DFT-PBEsol gives PdPtSbI (P3m1) (remark: doubtful: it includes the strain energy of another functional's geometry) an energy of formation of -0.19 eV/atom.

DFT-PBE predicts that Cd4HgS5 (I-4) has a bulk modulus of 53 GPa.

DFT-PBE predicts that SnGeSi<sub>10</sub> (Cm) has a volume of 21.9 Å³/atom.

MACE-MPA-0 (machine-learned potential) predicts that ordered In<sub>0.6</sub>Al<sub>0.2</sub>Ga<sub>0.2</sub>P (Cm) has a lowest optical phonon at the zone centre (negative if imaginary) of 62.12 cm⁻¹.

DFT-PBEsol gives LiAlNi<sub>4</sub>Se<sub>8</sub> (F-43m) a density of 5.761 g/cm³, a mean distance to the nearest neighbour of 2.386 Å, a lattice constant a of 10.13 Å and a mean distance from the Ni site to its 6 nearest neighbours of 2.402 Å.

DFT-PBEsol predicts that Zn3InAlO6 (R3m) (-3% biaxial strain in the (0001) plane, other dimensions held) (remark: doubtful) has an energy relative to the unstrained cell of 26.48 meV/atom.

CHGNet 0.3.0 (machine-learned potential) predicts that VNbO<sub>4</sub> (Cmmm) (under uniaxial strain of -2% in the [100] direction) has an energy relative to the unstrained cell of 4.154 meV/atom and a uniaxial stress, positive in tension of -5.860 GPa.

vdW-DF-cx predicts that layered perovskite distrontium ruthenate (under biaxial strain of -1.5% in the (001) plane) has a density of states within about 0.2 eV of the Fermi level of 0.433 states/eV per atom.

DFT-PBEsol gives TiAl<sub>2</sub> (Fm-3m) an energy of formation of 0.28 eV/atom.

DFT-PBE predicts that Ga<sub>5</sub>YN<sub>6</sub> (P3m1) has a hole mass (harmonic mean over directions) of 0.618 m_e.

LAK gives cesium lead trifluoride (CsPbF<sub>3</sub>) (R3c) an energy of formation of -2.87 eV/atom.

DFT-PBEsol gives CZTSe (Cu<sub>2</sub>ZnSnSe<sub>4</sub>) (I-42m) (under uniaxial strain of -2% in the [001] direction) a volume of 22.6 Å³/atom. As measured, unstrained Cu2ZnSnSe4 (I-42m) has a volume of 22.93 Å³/atom (diffraction).